Simulation summary

compound & space group & system & method & remark & calculated energy band gap [eV] & observed \\
\hline
AlB2P2As & I-4m2 & - & revM11 & - & 5.72 & - \\
AlInSeS & P3m1 & - & HSE06+D3 & - & 2.21 & - \\
Ru3MoTi4 & P4/mmm & - & BEEF-vdW & - & 0.00 & - \\
Ga3P2Sb & I-4m2 & at 1.5 GPa & DD-PBE0 & - & 0.94 & Ga3P2Sb (alloy, F-43m): band gap 1.65 eV (film) \\
GaCo3Mn2 & Cmmm & - & HISS & doubtful: it relaxed to a cell whose proportions differ from the given one's by over 8% & 0.00 & - \\
Zn2Pt2Ba & I4/mmm & +3.38% shear strain between [100] and [001] & hybrid DFT (HSE06) & - & 0.00 & - \\
MgCN2 & R-3m & +1.5% shear strain between [11-20] and [1-100] & PBE0 & - & 5.90 & - \\
MgCdS2 & R3m & +1.5% biaxial strain in the (0001) plane & DFT (LDA) & - & 1.79 & - \\
NiCu2SiO4 & P2/m & -0.8% uniaxial strain along [001] & GW (G0W0 from HSE06) & - & 3.41 & - \\
Al2CaGe2O8 & P-3 & on the lattice of SrAl2Ge2O8 & SCAN & - & 4.19 & - \\
CaMn2P2 & P-3m1 & +1.5% uniaxial strain along [0001], other dimensions held & HISS & doubtful & 0.58 & - \\
Hg2Li2RbCsTe4 & Cmm2 & - & r2SCAN+D3(BJ)-ATM & - & 1.95 & - \\